Formula, Symmetry, System, Method, Remark, Result, observed
HfTa5C6, "P-3m1, no. 164", "Va_Hf[0] defect, 48-atom simulation cell", HSE03, -, density of states within about 0.4 eV of the Fermi level 0.253 states/eV per atom, -
Cs4KRb3Hg4Te4, "P222, no. 16", -, PBEsol, -, volume 40.0 Å³ per atom, -
Pd5Cu2Sb, "I4/mmm, no. 139", "(100) facet, 4.0 Å slab", PBEsol, doubtful, density of states within about 0.2 eV of the Fermi level 0.639 states/eV per atom, -
VNi2Ge, "P2_1/m, no. 11", "(010) facet, 5.7 Å slab", r²SCAN, -, mean distance to the nearest neighbour 2.384 Å; distance between the film's outermost nuclei 4.212 Å; shortest distance between two atoms 2.306 Å, -
MnCo5Ga6, Immm, -, MACE-MPA-0 (machine-learned potential), -, bulk modulus 151 GPa, -
Ba2SrAl2As4, "C2/m, no. 12", "(010) facet, 8.3 Å slab", HSE06, -, electron affinity 2.94 eV, -
WSe6ICl6, "P-1, no. 2", "Va_Se[0] defect (site 2 of 3), 28-atom simulation cell", r²SCAN, -, density of states within about 0.4 eV of the Fermi level 0.576 states/eV per atom, -
Tl5BiTe4, -, "(110)-oriented film, ≈9-Å-thick layer with the outermost Tl substituted by Ag, indices in the ordered crystal's lattice basis", HSE06, -, electron affinity 3.66 eV, -
AgCu2PS4, "Pmn2_1, no. 31", "I_S defect (site 2 of 3), 1-in-16 replacement", r²SCAN+D3(BJ), -, net spin moment of the cell 1 μB; largest spin moment on one atom 0.218 μB, -
Pb4SnSe2Te3, "I4mm, no. 107", "(100) facet, 4.4 Å slab", r²SCAN, -, surface energy 0.19 J/m², -
calcium fluorotitanate, "R-3, no. 148", "vanadium on the titanium site, 1-in-4 replacement", PBEsol, -, largest spin moment on one atom 0.949 μB, -
TaNbMoMn, "P4mm, no. 99", -, HSE06, -, calculated band gap 0.00 eV, -
magnesium metasilicate post-perovskite, -, "Sn_Si defect, 1-in-12 replacement", r²SCAN+rVV10, -, substitution energy 4.26 eV, -
In3Al2AsSb4, "C2, no. 5", -, mBEEF, -, calculated smallest direct gap 0.643 eV, -
TiSiC2, "P3m1, no. 156", -, PBEsol, -, calculated widest gap near the Fermi level 1.036 eV; calculated gap between filled and empty levels 1.036 eV, -
MnPt6Ni5, P2/m, "(001) surface, 19.4 Å film", HSE06, -, density of states within about 0.2 eV of the Fermi level 0.288 states/eV per atom; spin polarisation near the Fermi level -13.64 %; largest spin moment on one atom 4.184 μB, -
FeIr2Pd, R-3m, "(11-20) surface, 5.4 Å film", r²SCAN, doubtful: it includes the strain energy of another functional's geometry, surface energy 2.51 J/m², -
D019 WIr3, -, "(10-11) facet, 6.4 Å slab", LDA, doubtful: it includes the strain energy of another functional's geometry, surface energy 4.20 J/m², -
ScCuSe2, "C2/m, no. 12", "(110) facet, 11.1 Å slab", HSE06, -, electron affinity 3.83 eV, -
Ba4Au3Zn, "Pmm2, no. 25", "Au_Zn[0] defect, pure-element reservoirs, 32-atom supercell", r²SCAN+SOC, -, formation energy -1.19 eV, -
La4IrRh3Au2, "Cm, no. 8", -, MACE-MPA-0 (machine-learned potential), -, bulk modulus 81 GPa, -
RbAlSbH, "R3m, no. 160", "Va_H[0] defect, 32-atom simulation cell", HSE06, -, calculated widest gap near the Fermi level 0.774 eV; calculated gap between filled and empty levels 0.774 eV; net spin moment of the cell 1 μB; largest spin moment on one atom 0.206 μB, -
La6NiSn2, "Fm-3m, no. 225", "(111) facet, 5.9 Å slab", r²SCAN+rVV10, -, work function 2.87 eV, -
MoVS2Se2, P-6m2, "neutral Mo-on-Se antisite, 24-atom cell", PBEsol+DMFT, -, largest lasting moment of a d shell in the paramagnet 2.042 μB; largest instantaneous moment of a d shell 2.593 μB, -
triclinic bismuth orthoniobate, -, -, LC-ωPBE, -, calculated widest gap near the Fermi level 9.225 eV; calculated gap between filled and empty levels 9.225 eV, "optical gap 3.36 eV (at an unstated temperature, by diffuse reflectance, on a polycrystal)"
rutile-type iridium(IV) oxide, -, "(100) facet, 6.7 Å slab", PBEsol, -, surface energy 2.23 J/m², -
Rb2HgGeSe4, "I-4, no. 82", "(100) facet, 11.6 Å slab", mBEEF, -, electron affinity 3.93 eV, -
KSrBr3, "R-3, no. 148", "Se_Br defect, dopant: Se, 16.7%", PBEsol, -, calculated widest gap near the Fermi level 3.184 eV; calculated gap between filled and empty levels 0.443 eV, -
Sc2CuGa3, P3m1, -, PET-OMAD-S (machine-learned potential), without LO-TO splitting, highest zone-center phonon frequency 257 cm⁻¹, -
ordered Ba1.5Sr1.5Mg, "C2/m, no. 12", -, BEEF-vdW, -, calculated band gap 0.00 eV, -
LiBaBi, "P4/nmm, no. 129", "(100) facet, 14.9 Å slab", WC, -, calculated smallest direct gap 0.871 eV, -
Ti3InN, C2/m, -, HSE06, doubtful: it includes the strain energy of another functional's geometry, formation energy -0.90 eV per atom, -